Compound; Symmetry; Case; expt.; Functional; Remark; V/N [Å^3/atom]
monoclinic Mo₂CoNiSi₈; P2/m, monoclinic; pressure: 12 GPa; -; PBE; -; 13.5
tetragonal CoNi₂Si₆; I4/mmm, tetragonal; under uniaxial strain of +2% in the [100] direction; -; GFN1-xTB (tight binding); -; 14.5
YPb2NbO6; Amm2; -; -; MACE-MPA-0 (machine-learned potential); -; 16.5
MgZn4O5; Imm2; -; -; PBEsol; -; 11.8
rock-salt BaTe; -; under uniaxial strain of +1.2% in the [001] direction; unstrained BaTe (Fm-3m): volume = 42.62 Å³/atom (diffraction); MACE-MPA-0 (machine-learned potential); -; 44.8
tetragonal BiGeSbTe₄; I-4m2, tetragonal; -; -; RPBE; -; 34.7
Sn3GeO8; Cmmm; -; -; SevenNet-0 (machine-learned potential); -; 11.8
rhombohedral AlVC₂; R3m, rhombohedral; -; -; PBEsol; -; 11.7
orthorhombic MnS; Cmc2₁, orthorhombic; -; MnS (F-43m): volume = 21.95 Å³/atom (diffraction); PET-OMat-S (machine-learned potential); doubtful; 22.6
Nb; -; pressure: 8 GPa; Nb (Im-3m) at ambient pressure: volume = 17.98 Å³/atom (diffraction); PET-OMAD-S (machine-learned potential); -; 16.7
hexagonal RuPt; P-6m2, hexagonal; +3% isotropic strain within the (11-20) plane; -; r²SCAN; -; 15.0
orthorhombic KScHf₂O₆; Amm2, orthorhombic; -; -; MACE-MPA-0 (machine-learned potential); -; 14.1
orthorhombic WRuIrCo; Pmmm, orthorhombic; under uniaxial strain of -0.75% in the [100] direction; -; MACE-MPA-0 (machine-learned potential); -; 13.6
trigonal InAlPAs; P3m1, trigonal; +1% isotropic strain within the (0001) plane; -; PBEsol; -; 24.5
cubic SrSi₂; P4₃32, cubic; -; volume = 23.04 Å³/atom (diffraction); PBE; -; 23.5
rock-salt AgF; -; -0.5% isotropic strain within the (110) plane; unstrained AgF (Fm-3m): volume = 14.89 Å³/atom (diffraction); MACE-MPA-0 (machine-learned potential); -; 16.0
Nb4AlC3; P63/mmc; -0.75% biaxial strain in the (11-20) plane; -; r²SCAN; -; 12.8
cubic CuW₃; Fm-3m, cubic; -; -; PBEsol; -; 14.8
orthorhombic ZrTiSi₄; F222, orthorhombic; -0.8% isotropic strain within the (010) plane; -; PBEsol; -; 14.9
orthorhombic Th₂CeO₆; Immm, orthorhombic; under uniaxial strain of +1.6% in the [001] direction; -; MACE-MPA-0 (machine-learned potential); -; 14.5
FeB-type MnB; Pnma, orthorhombic; -; volume = 8.58 Å³/atom (diffraction); MACE-MPA-0 (machine-learned potential); -; 8.0
trigonal Sn₂ZrS₆; P-3m1, trigonal; -; -; LDA; -; 21.4
rhombohedral K₂ClBr; R-3m, rhombohedral; +1% isotropic strain within the (0001) plane; -; r²SCAN+D3(BJ); -; 32.9
MgGeSb2; R3m; -; -; MACE-MPA-0 (machine-learned potential); -; 32.8